[MACE-MPA-0 (machine-learned potential)] inverse perovskite La3InO: shear modulus (Hill average) = 37.19 GPa, Young's modulus (Hill average) = 94.50 GPa, elastic constant C11 = 120.5 GPa, elastic constant C12 = 42.63 GPa, elastic constant C44 = 36.07 GPa, Poisson's ratio (Hill average) = 0.270
[PET-OMAD-S (machine-learned potential)] ordered Sc0.5Al0.5N (R3m, rhombohedral): shear modulus (Hill average) = 63.71 GPa, Young's modulus (Hill average) = 169.1 GPa, elastic constant C11 = 271.5 GPa, elastic constant C12 = 107.7 GPa, elastic constant C13 = 97.01 GPa, elastic constant C33 = 324.3 GPa
[MACE-MPA-0 (machine-learned potential)] Hf1 Mg1 O6 Si1 Zn1 (R3, rhombohedral): shear modulus (Hill average) = 69.59 GPa, Young's modulus (Hill average) = 180.3 GPa, elastic constant C11 = 310.4 GPa, elastic constant C12 = 126.0 GPa, elastic constant C13 = 66.89 GPa, elastic constant C33 = 218.3 GPa
[SevenNet-0 (machine-learned potential)] C1 K2 O7 Si1 Sn1 (P2_1/m, monoclinic): shear modulus (Hill average) = 14.50 GPa, Young's modulus (Hill average) = 39.27 GPa, Poisson's ratio (Hill average) = 0.354, longitudinal speed of sound in a polycrystal = 4.639 km/s, transverse speed of sound in a polycrystal = 2.206 km/s, elastic Debye temperature = 291.9 K
[SevenNet-l3i5 (machine-learned potential)] ordered Cd0.25Zn0.75O (Amm2, orthorhombic): shear modulus (Hill average) = 26.18 GPa, Young's modulus (Hill average) = 72.67 GPa, Poisson's ratio (Hill average) = 0.388, longitudinal speed of sound in a polycrystal = 5.110 km/s, transverse speed of sound in a polycrystal = 2.186 km/s, elastic Debye temperature = 304.4 K
[PET-OMat-S (machine-learned potential)] ordered CuS0.8Se0.2 (R3m, rhombohedral): shear modulus (Hill average) = 13.30 GPa, Young's modulus (Hill average) = 37.82 GPa, elastic constant C11 = 93.60 GPa, elastic constant C12 = 73.34 GPa, elastic constant C13 = 69.08 GPa, elastic constant C33 = 122.7 GPa
[EAM (force field)] PtFe (Pm-3m), on the lattice of CoFe: shear modulus (Hill average) = 113.5 GPa, Young's modulus (Hill average) = 309.9 GPa, elastic constant C11 = 464.6 GPa, elastic constant C12 = 345.3 GPa, elastic constant C44 = 174.2 GPa, Poisson's ratio (Hill average) = 0.366 [experiment: unstrained PtFe (P4/mmm): shear modulus = 90.5 GPa (293 K, electromagnetic acoustic resonance), Young's modulus = 237.2 GPa (293 K, electromagnetic acoustic resonance), Poisson's ratio = 0.31 (293 K, electromagnetic acoustic resonance)]
[GGA-PBEsol] ordered Na0.5Li0.5AgSe (P4mm, tetragonal): shear modulus (Hill average) = 14.50 GPa, Young's modulus (Hill average) = 39.14 GPa, elastic constant C11 = 78.34 GPa, elastic constant C12 = 20.72 GPa, elastic constant C13 = 32.33 GPa, elastic constant C33 = 62.15 GPa
[MACE-MPA-0 (machine-learned potential)] ordered CoNiGe0.5Si0.5 (P-6m2, hexagonal): shear modulus (Hill average) = 60.57 GPa, Young's modulus (Hill average) = 165.7 GPa, elastic constant C11 = 309.4 GPa, elastic constant C12 = 221.1 GPa, elastic constant C13 = 117.7 GPa, elastic constant C33 = 349.9 GPa
[PET-MAD-S 1.6 (machine-learned potential)] cubic BaCl2 (Fm-3m, cubic): shear modulus (Hill average) = 12.47 GPa, Young's modulus (Hill average) = 33.00 GPa, elastic constant C11 = 52.79 GPa, elastic constant C12 = 20.29 GPa, elastic constant C44 = 10.44 GPa, Poisson's ratio (Hill average) = 0.323
[MACE-MPA-0 (machine-learned potential)] Ba1 O2 S1 Sn1 (P4/mmm, tetragonal): shear modulus (Hill average) = 47.80 GPa, Young's modulus (Hill average) = 117.3 GPa, elastic constant C11 = 156.6 GPa, elastic constant C12 = 77.92 GPa, elastic constant C13 = 26.90 GPa, elastic constant C33 = 102.2 GPa
[PET-OMat-S (machine-learned potential)] ordered MgS0.5Te0.5 (R3m, rhombohedral): shear modulus (Hill average) = 13.56 GPa, Young's modulus (Hill average) = 36.75 GPa, elastic constant C11 = 65.79 GPa, elastic constant C12 = 32.89 GPa, elastic constant C13 = 27.49 GPa, elastic constant C33 = 71.84 GPa
[MACE-MPA-0 (machine-learned potential)] rubidium potassium vanadium oxide (Rb2KVO8) (I-42m, tetragonal): shear modulus (Hill average) = 12.72 GPa, Young's modulus (Hill average) = 33.87 GPa, elastic constant C11 = 63.69 GPa, elastic constant C12 = 24.02 GPa, elastic constant C13 = 22.61 GPa, elastic constant C33 = 41.70 GPa
[PET-OMat-S (machine-learned potential)] C1 Ge1 Sn2 (P6_3mc, hexagonal): shear modulus (Hill average) = 27.58 GPa, Young's modulus (Hill average) = 72.13 GPa, elastic constant C11 = 93.07 GPa, elastic constant C12 = 42.10 GPa, elastic constant C13 = 43.28 GPa, elastic constant C33 = 123.2 GPa
[GGA-PBEsol] wurtzite InSb (P63mc): shear modulus (Hill average) = 19.97 GPa, Young's modulus (Hill average) = 51.82 GPa, elastic constant C11 = 71.57 GPa, elastic constant C12 = 31.54 GPa, elastic constant C13 = 23.54 GPa, elastic constant C33 = 83.57 GPa [experiment: InSb (zincblende, F-43m): shear modulus = 24.2 GPa (isotropic polycrystal average), Young's modulus = 61.9 GPa (isotropic polycrystal average)]
[DFT-LDA] scandium telluride (Sc2Te3) (R-3m, rhombohedral): shear modulus (Hill average) = 23.91 GPa, Young's modulus (Hill average) = 59.27 GPa, elastic constant C11 = 78.85 GPa, elastic constant C12 = 20.55 GPa, elastic constant C13 = 19.90 GPa, elastic constant C33 = 64.09 GPa
[PBE+D3(BJ)] As1 Cd2 I1 (R3m, rhombohedral) (remark: doubtful): shear modulus (Hill average) = 6.39 GPa, Young's modulus (Hill average) = 17.75 GPa, elastic constant C11 = 55.32 GPa, elastic constant C12 = 39.42 GPa, elastic constant C13 = 9.89 GPa, elastic constant C33 = 33.90 GPa
[rVV10] epsilon-MoO3: shear modulus (Hill average) = 43.20 GPa, Young's modulus (Hill average) = 103.3 GPa, energy relative to the Pnma structure = -0.04 meV/atom, Poisson's ratio (Hill average) = 0.195
[MACE-MPA-0 (machine-learned potential)] ordered Hg0.75Zn0.25S0.5Se0.5 (Cm, monoclinic): shear modulus (Hill average) = 15.56 GPa, Young's modulus (Hill average) = 42.02 GPa, Poisson's ratio (Hill average) = 0.351, longitudinal speed of sound in a polycrystal = 3.154 km/s, transverse speed of sound in a polycrystal = 1.513 km/s, elastic Debye temperature = 168.5 K
[GGA-PBEsol] ordered Sn0.125Si0.875 (P-4m2, tetragonal), at the lattice parameters of GeSi7: shear modulus (Hill average) = 50.63 GPa, Young's modulus (Hill average) = 131.2 GPa, elastic constant C11 = 177.2 GPa, elastic constant C12 = 62.71 GPa, elastic constant C13 = 81.71 GPa, elastic constant C33 = 154.1 GPa
[GGA-PBE] ordered Al0.5Ga0.5N (P3m1, trigonal): shear modulus (Hill average) = 112.0 GPa, Young's modulus (Hill average) = 279.2 GPa, elastic constant C11 = 348.9 GPa, elastic constant C12 = 119.8 GPa, elastic constant C13 = 86.49 GPa
[MACE-MPA-0 (machine-learned potential)] Hf1 N2 O1 Si1 (P2_1, monoclinic): shear modulus (Hill average) = 32.52 GPa, Young's modulus (Hill average) = 81.14 GPa, Poisson's ratio (Hill average) = 0.247, longitudinal speed of sound in a polycrystal = 4.262 km/s, transverse speed of sound in a polycrystal = 2.469 km/s, elastic Debye temperature = 326.5 K
[MACE-MPA-0 (machine-learned potential)] CuPt-type In0.5Ga0.5P: shear modulus (Hill average) = 34.01 GPa, Young's modulus (Hill average) = 87.85 GPa, elastic constant C11 = 117.7 GPa, elastic constant C12 = 46.79 GPa, elastic constant C13 = 42.12 GPa, elastic constant C33 = 135.6 GPa
[PET-OMat-S (machine-learned potential)] B2NP (R3m): shear modulus (Hill average) = 187.6 GPa, Young's modulus (Hill average) = 436.5 GPa, elastic constant C11 = 430.5 GPa, elastic constant C12 = 82.04 GPa, elastic constant C13 = 86.60 GPa, elastic constant C33 = 593.4 GPa